DFT results

PBE predicts that BaLaGaO4 (I4mm) has a lowest optical phonon at the zone centre (negative if imaginary) of 59.35 cm⁻¹.
r²SCAN gives alpha-Si3N4 a mean electronic relative permittivity of 4.028. In the lab, Si3N4 (amorphous) shows an electronic permittivity of 4.2.
PBE gives CaGa2P2 (P63/mmc) a lattice constant a of 3.869 Å, a lattice constant c of 16.53 Å, a density of 3.741 g/cm³, a mean distance to the nearest neighbour of 2.544 Å, a shortest distance from P to its first shell of neighbours of 2.448 Å and a longest distance from P to its first shell of neighbours of 2.448 Å. Experiment gives it a = 3.824, c = 16.393 Å (hexagonal, single crystal, 200 K) and a density of 3.853 g/cm³ (hexagonal, single crystal, 200 K, X-ray density).
r²SCAN gives MnSe (P63/mmc) (at 4 GPa) (remark: not the ground state; doubtful: it relaxed to a cell whose proportions differ from the given one's by over 8%; without LO-TO splitting) a top optical phonon of 254 cm⁻¹.
SevenNet-0+D3(BJ) (machine-learned potential) predicts that Sn2SSe3 (P3m1) (at a pressure of 6 GPa) has a volume of 22 Å³ per atom.
Vashishta (force field) gives 15R-SiC (-1.2% (0001) biaxial strain) an energy relative to the unstrained cell of 4.348 meV/atom and a mean in-plane stress, positive in tension of -5.772 GPa.
r²SCAN predicts that ZrTaTi2Ge2Si6 (C2) has an energy of formation of -0.4 eV per atom.
MS2 gives FeB (Pnma) (-1.5% uniaxial strain parallel to [100]) a net moment of 0.6 μB per atom. Experimentally, unstrained FeB (FeB type, Pnma) has a saturation moment per atom of 0.56 μB (bulk magnetic measurements).
LDA predicts that Se (P3121) has a volume of 24 Å³ per atom. In experiments on it, the volume is 27.10 Å³/atom (diffraction).
revPBE predicts that NaAuO (Cmme) (remark: doubtful) has a hole mass (harmonic mean over directions) of 1.738 m_e.
PET-MAD-S 1.6 (machine-learned potential) predicts that InGaAl3As5 (R3m) (-0.75% (0001) biaxial strain) has an energy relative to the unstrained cell of 1.278 meV/atom and a mean in-plane stress, positive in tension of -1.125 GPa.
MACE-MPA-0 (machine-learned potential) gives Pb3S2Se (P-3m1) (-0.75% uniaxial strain parallel to [11-20]) a volume of 28 Å³ per atom.
HSEsol predicts that Ga2PSb (P-4m2) (lattice fixed to that of In2PSb) has a calculated band gap of 0.0 eV.
PBEsol predicts that CdSnPSb (R3m) (at a pressure of 6 GPa) has a change in volume of -9.331 %.
HSE06 predicts that alpha-RuP4 has a calculated band gap of 1.6 eV. Experiment gives RuP4 (P21/c) a band gap of 0.38 eV (r, CdP4 type, powder, 300 to 500 K, thermal gap, twice the resistivity activation energy, resistivity vs temperature).
Stillinger-Weber (force field) predicts that wurtzite CdS (P63mc) (+2.25% shear strain between [11-20] and [0001]) (remark: without LO-TO splitting) has a top optical phonon of 385 cm⁻¹. Measurements on CdS (F-43m) find a highest zone-centre phonon of 246 cm⁻¹ (film, 4.1 nm, 100 K, in situ resonant Raman).
PBE predicts that Ag2CoSnO4 (C2/m) (AFM, alternating (010) planes) (remark: doubtful) has a density of states within about 0.4 eV of the Fermi level of 0.250 states/eV per atom.
PBEsol predicts that a freestanding sheet of WMoTe4 (+1.5% in-plane uniaxial strain perpendicular to the shortest lattice vector, other dimensions fixed) has an ionization potential of 4.9 eV.
r²SCAN gives InGa3P3Sb (Pmm2) a calculated smallest direct gap of 0.208 eV.
PET-MAD-S 1.6 (machine-learned potential) predicts that SrTiO3 (Amm2) (+1.6% uniaxial strain along [100], other dimensions held) has an energy relative to the unstrained cell of 2.924 meV/atom and a uniaxial stress, positive in tension of 4.787 GPa.
rSCAN predicts that Zr2InB (P63/mmc) has a density of states within about 0.2 eV of the Fermi level of 0.577 states/eV per atom.
LDA gives L12 TiAl3 (Pm-3m) a volume of 15 Å³ per atom.
PBE predicts that YSc2N3 (C2/m) (+1% biaxial strain in the (100) plane, other dimensions held) has a mean distance to the nearest neighbour of 2.306 Å, a shortest distance from Sc to its first shell of neighbours of 2.291 Å and a longest distance from Sc to its first shell of neighbours of 2.350 Å.
PBE predicts that CuPt-ordered GaAlAs2 (-1.5% uniaxial strain parallel to [0001]) has a mean electron mass of 0.05 electron masses.